Formula, Space group, Case, Functional, Remark, Result, experimental value
U₂RuC₂, "I4/mmm, No. 139", -, DFT (r2SCAN), -, energy liberated by reaction with solid H2O 2.88 eV per molecule, -
GdCuGe, "P6₃/mmc, No. 194", -, DFT (r2SCAN), -, mean atomic volume 19.6 Å3/atom, -
CsCrAs, "P4/nmm, No. 129", -, r2SCAN+rVV10, -, crystallographic density D_x 5.10 g cm⁻³; signed distance to the hull of all other phases (positive above) 1 meV per atom; cohesive energy 2.96 eV per atom; density of states at the Fermi level 0.36 per eV per atom, -
PHF₂, "Cm, No. 8", -, r2SCAN+D4, -, crystallographic density D_x 1.94 g cm⁻³, -
LiEuO₂, "P2₁/c, No. 14", "U: 5, valence: 3", "r2SCAN+U, with Eu³⁺ and U = 5 eV", -, energy position of the topmost occupied 4f state from r²SCAN+U -3.5 eV; lowest empty 4f level in r2SCAN+U 2.3 eV, -
VWC₂, "P3m1, No. 156", -, DFT (r2SCAN), the magnetic order is undecided, net spin moment 0.05 μB per atom, -
LiYTe2, I41/amd, -, DFT (r2SCAN), -, bulk modulus B_0 38 GPa, -
BaCu₂Mn₂S₄, "P2/m, No. 10", -, DFT (r2SCAN), -, largest atomic magnetic moment 3.83 μ_B; magnetization 0.00 T; min(E_non-FM) − E_FM -337 meV per magnetic atom, -
lithium borohydride, "Cmc2₁, No. 36", -, DFT (r2SCAN), -, net spin moment 0.00 μB per atom, -
BeO, F-43m, -, DFT (r2SCAN), -, heat of formation -2.97 eV per atom, "BeO (α, P63mc): formation enthalpy = -145.4 kcal/mol (298 K)"
HfO2, Pca21, -, DFT (r2SCAN), -, crystallographic density D_x 10.47 g cm⁻³; cohesive energy 7.80 eV per atom, "HfO2 (phase not stated): cohesive energy = 7.815 eV per atom (heats of formation); HfO2 (tetragonal, P42/nmc): density = 10.01 g/cm³ (high-temperature phase)"
KNaBi₂Ti₄O₁₂, "Amm2, No. 38", -, DFT (r2SCAN), -, crystallographic density D_x 5.59 g cm⁻³; signed distance to the hull of all other phases (positive above) 10 meV per atom; cohesive energy 5.61 eV per atom, -
Hg7Al2Cl8, P-1, -, r2SCAN+D4, -, mean atomic volume 27.6 Å3/atom, -
NbHSe₂, "P6₃/mmc, No. 194", -, vdW-DF-cx, -, energy cost of exfoliation per unit area (ΔE_exf) 23.5 meV/Å^2, -
LiAgO₂, "Cm, No. 8", -, r2SCAN+rVV10, -, heat of formation -0.85 eV per atom, -
Ca₄MnO₅, "C2/m, No. 12", "double counting: following, kelvin: 600", "PBEsol+DMFT at 600 K, paramagnetic", -, "calculated energy gap of the paramagnetic state from dynamical mean-field theory 4.8 eV; DMFT long-time local moment along one axis in the paramagnetic state, maximum over sites 4.9 μ_B; max. local √⟨m_z²⟩ (DMFT) 4.88 μ_B", -
Tl₂MoSiF₆, "Fm3̄m, No. 225", -, hybrid DFT (HSE06), -, heat of formation -1.96 eV per atom, -
RuReBr2Cl4, C2/m, -, DFT (r2SCAN), -, net spin moment 0.00 μB per atom, -
Cu3NiS4, I-42m, -, DFT-PBEsol, -, calculated band gap 0.00 eV, -
K2TcO3, C2/m, -, DFT (r2SCAN), -, mean atomic volume 14.2 Å3/atom, -
MgZn₂S₃, "Imm2, No. 44", -, DFT (r2SCAN), -, heat of formation -1.19 eV per atom, -
sodium hydrogen selenide, "Cc, No. 9", -, DFT (r2SCAN), -, mean atomic volume 24.9 Å3/atom, -
Er₃Pd₄Sn₄, "Immm, No. 71", -, DFT-PBE, -, modulus of rigidity 33.7 GPa; elastic modulus (E) 91 GPa, -
Tc2Al, I4/mmm, -, DFT (r2SCAN), -, mean atomic volume 13.9 Å3/atom, -
Rh₃ZnAl₂, "P3̄m1, No. 164", -, DFT (r2SCAN), -, heat of formation -0.98 eV per atom, -
rhombohedral cesium germanium chloride, -, -, r2SCAN+rVV10, -, calculated band gap 1.99 eV, -
Sm₃₀O₄₄(O₂), "C2/m, No. 12", -, DFT (r2SCAN), -, mean atomic volume 14.9 Å3/atom, -
Cs₂TaBr₆, "I4/mmm, No. 139", -, r2SCAN+rVV10, -, mean atomic volume 34.0 Å3/atom, -
potassium hexachloromanganate(IV), "Fm3̄m, No. 225", -, DFT-PBE, -, calculated band gap 1.38 eV, -
RuPO4, Cmcm, -, DFT (r2SCAN), -, crystallographic density D_x 4.96 g cm⁻³; signed distance to the hull of all other phases (positive above) 35 meV per atom; cohesive energy 5.23 eV per atom, -
TmCrO4, I41/amd, -, DFT-PBE, -, mean atomic volume 13.0 Å3/atom, volume = 12.74 Å³/atom (diffraction)
La₃CoO, "P3̄m1, No. 164", -, DFT (r2SCAN), -, largest atomic magnetic moment 1.54 μ_B; magnetization 0.11 T; modulus of the electron spin polarization P(E_F) 32 %; min(E_non-FM) − E_FM 40.6 meV per magnetic atom, -